formula & space group & case & theory & average volume per atom [A^3/atom] & measured \\
\hline
tetragonal Ta-Rh-Zn compound TaRh2Zn & #123 & - & PET-MAD-S 1.6 (machine-learned potential) & 14.6 & - \\
cubic potassium auride & #225 & - & LC-ωPBE & 38.5 & - \\
tetragonal Ta-Au compound TaAu & #129 & 4 + 4 superlattice & DFT (LDA) & 16.8 & - \\
TlPF6 & R-3m & -0.8% biaxial strain in the (0001) plane & PET-OMat-S (machine-learned potential) & 15.8 & unstrained TlPF6 (Pa-3): volume = 15.64 Å³/atom (diffraction) \\
trigonal lithium titanium nitride (Li2TiN2) & #164 & - & DFT-HSE06 & 8.6 & - \\
HfS & I41md & - & DFT-PBEsol & 16.7 & - \\
B20 ruthenium monosilicide & - & +1.5% uniaxial strain along [001] & DFT-r2SCAN & 13.1 & - \\
PNO & Cc & - & DFT-PBEsol & 12.7 & - \\
tetragonal Ca-Y-Ag-Au compound CaY2Ag2Au & #107 & - & DFT-r2SCAN & 23.9 & - \\
tetragonal zirconium monosulfide & #129 & - & DFT-r2SCAN & 18.0 & volume = 19.88 Å³/atom (diffraction) \\
monoclinic lutetium titanate & #12 & -3% uniaxial strain along [001] & DFT-HSE06 & 14.1 & - \\
monoclinic Ag-In compound Ag5In & #12 & - & DFT-r2SCAN & 18.0 & - \\
monoclinic La-Ag-Ga compound La2Ag3Ga & #8 & - & DFT-HSE06 & 24.4 & - \\
tetragonal yttrium copper germanide (YCu2Ge2) & #139 & - & DFT-r2SCAN & 16.7 & - \\
β-Sn & I41/amd & -1% biaxial strain in the (110) plane & DFT-PBEsol & 26.5 & unstrained Sn (I41/amd): volume = 27.05 Å³/atom (diffraction) \\
A15 IrNb3 & - & - & DFT-PBEsol & 16.7 & volume = 16.89 Å³/atom (diffraction) \\
tetragonal niobium ruthenium silicide (NbRu5Si4) & #123 & - & DFT-r2SCAN & 13.0 & - \\
monoclinic ordered Hg0.75Zn0.25S0.75Te0.25 & #6 & - & DFT-r2SCAN & 26.5 & - \\
orthorhombic Cu2HgSe2SiTe2 & #42 & - & DFT (LDA) & 23.9 & - \\
monoclinic AsIn4NP2 & #6 & - & DFT-r2SCAN & 23.4 & - \\
monoclinic CaNa2SSiTe3 & #8 & - & DFT-PBEsol & 27.4 & - \\
Mg6ZnGa & I4/mmm & - & DFT-r2SCAN & 20.3 & - \\
hexagonal lanthanum nickel arsenide (LaNiAs) & #194 & - & DFT (LDA) & 19.4 & - \\
orthorhombic ordered Sc0.5In0.25Ga0.25N & #38 & -2.4% uniaxial strain along [100] & PET-OMat-S (machine-learned potential) & 14.1 & - \\
cubic Nb-Ru-Al compound NbRu2Al & #225 & - & rev-vdW-DF2 & 14.6 & volume = 14.43 Å³/atom (diffraction) \\
C & Fd-3m & +3% biaxial strain in the (110) plane & GFN1-xTB (tight binding) & 5.9 & unstrained C (Fd-3m): volume = 5.67 Å³/atom (diffraction) \\
InGa3AsSb3 & R3m & -1.5% biaxial strain in the (0001) plane & PET-OMat-S (machine-learned potential) & 29.4 & - \\
InAl2PAs2 & Imm2 & at 2 GPa & PET-MAD-S 1.6+D3(BJ) (machine-learned potential) & 22.8 & - \\
tetragonal Ir-Pt compound Ir5Pt3 & #123 & - & HISS & 14.3 & - \\
In2AlN3 & P3m1 & -1% biaxial strain in the (0001) plane & DFT-r2SCAN & 13.6 & - \\
rhombohedral Pt3SSeTe4 & #146 & - & rVV10 & 24.5 & - \\
ilmenite-type CaPbO3 & R-3 & - & DFT-HSE06 & 14.4 & - \\